formula, space group, case, functional, remark, volume per atom [Å^3/atom], observed
Fe2BiTiO6, R3, -, SevenNet-0 (machine-learned potential), -, 12.1, -
Ga2InScO6, Cm, "biaxial ε∥ = +1%, (001) plane", GGA-PBE, -, 12.6, -
ordered Zn0.25Cd0.75S, P1, -, r²SCAN, -, 23.9, -
Ag, Fm-3m, -, GFN1-xTB (tight binding), -, 18.9, volume 17.06 Å³/atom (diffraction)
CdHgC2O6, R-3, -, GGA-PBE, -, 12.5, -
zinc blende ZnS, F-43m, -, PET-MAD-S 1.6+D3(BJ) (machine-learned potential), -, 19.3, volume 19.78 Å³/atom (diffraction)
cobalt pentlandite (Co9S8), -, "biaxial ε∥ = +1%, (001) plane", GGA-PBEsol, -, 13.4, unstrained Co9S8 (Fm-3m): volume 14.39 Å³/atom (diffraction)
MoZn7, Fm-3m, -, PET-OMat-S (machine-learned potential), -, 15.0, -
FeMnGe2, P6/mmm, -, PET-OMat-S (machine-learned potential), -, 14.8, -
GaInO3, R32, "biaxial ε∥ = -0.75%, (0001) plane", GGA-PBE, -, 11.5, unstrained GaInO3 (P63/mmc): volume 11.42 Å³/atom (diffraction)
Sc2BiLaO6, R32, -, RPBE, -, 13.9, -
AlOs2GdC, Cmcm, -, PBE+U, -, 16.2, -
Al3AuCo, P3m1, -, DFT-LDA, -, 14.7, -
MoNb2ZrN4, Cm, "biaxial ε∥ = +1%, (100) plane", GGA-PBE, -, 11.2, -
fcc Ti, -, -, r²SCAN, -, 17.4, Ti (P63/mmc): volume 17.66 Å³/atom (diffraction)
FeTl2NaF6, Fm-3m, -, PBE+U, -, 16.1, -
BiAgS2, R-3m, -, SevenNet-l3i5 (machine-learned potential), -, 22.7, BiAgS2 (P-3m1): volume 22.79 Å³/atom (diffraction)
Ti2HfSrBa2O9, Cmmm, -, GGA-PBE, -, 13.4, -
In2Al4N3Sb3, P3m1, -, rVV10, -, 19.8, -
Si3C, P-4m2, -, SevenNet-0 (machine-learned potential), doubtful: it relaxed to a cell whose proportions differ from the given one's by over 8%, 14.4, -
Cu2Pt, C2/m, -, MACE-MPA-0 (machine-learned potential), -, 13.3, -
Zr3SiGe2O12, P2, -, MACE-MPA-0 (machine-learned potential), -, 19.7, -
PtIrMn3Mo3, Pm, -, DFT-LDA, -, 13.1, -
ordered Mg0.2Cd0.8O, Cm, under 2.5 GPa pressure, PET-OMAD-S+D3(BJ) (machine-learned potential), -, 14.6, -
Hf2InLiO6, R3, -, SevenNet-0 (machine-learned potential), -, 12.5, -
MoTiSr2O6, I4/m, -, DFT-LDA, -, 11.7, -
MnFeNi2, P4/mmm, -, RPBE, -, 11.9, -
ScHf3, P63/mmc, -1.6% uniaxial strain along [0001], PET-OMAD-S (machine-learned potential), -, 21.7, -
MgCdSTe, R3m, "biaxial ε∥ = +2%, (10-10) plane", GGA-PBE, -, 30.1, -
ordered In0.4Ga0.6As, C2, -, SevenNet-l3i5 (machine-learned potential), -, 26.0, -
HgZn2SeTe2, I-4m2, -, MACE-MPA-0 (machine-learned potential), -, 30.0, -
PtGe, P213, -, GGA-PBE, -, 16.8, PtGe (Pnma): volume 16.14 Å³/atom (diffraction)